Computed values

Zr6C2O (P-31m) by r2SCAN meta-GGA -> volume 17 Å³/atom
ZrTiSi2 (Pmn2_1) by MGGAC -> density of states within about 0.2 eV of the Fermi level 0.259 states/eV per atom
Na3TeO3F3 (R3), pressurized to 12 GPa by DFT (PBEsol) -> lowest optical phonon at the zone centre (negative if imaginary) 144.8 cm⁻¹
BeHgMnTe3 (Imm2) by MACE-MPA-0 (machine-learned potential) (remark: not the ground state) -> bulk modulus 42 GPa
CaRh2O6 (P-31m) by rev-vdW-DF2 -> magnetic moment 0.2 μB/atom
chalcopyrite cadmium germanium phosphide, biaxially strained by -1% in the (001) plane by DFT (PBEsol) -> volume 22 Å³/atom [expt.: unstrained CdGeP2 (I-42d): volume 22.15 Å³/atom (diffraction)]
A15 Mo3Si (Pm-3n) by DFT (PBEsol) -> bulk modulus 271 GPa
Ba2InAsO6 (Fm-3m) by LAK (remark: doubtful) -> hole mass (harmonic mean over directions) 1.258 m_e
CaIrO3-type magnesium metasilicate, uniaxial [010] strain of -1% by r2SCAN meta-GGA -> static dielectric constant 14 [expt.: unstrained MgSiO3 (phase not stated): static permittivity 6 (ceramic, at 1 MHz)]
K3Sc3Te5Se (Cm) by r2SCAN meta-GGA (remark: doubtful) -> electron effective mass 0.69 m_e
AlNbO4 (F-43m), on the lattice of AlVO4 by HSE06 hybrid DFT -> computed band gap 6.7 eV
linzhiite (iron disilicide), uniaxial [001] strain of +1% by PET-OMat-S (machine-learned potential) -> energy relative to the unstrained cell 1.675 meV/atom, uniaxial stress, positive in tension 4.192 GPa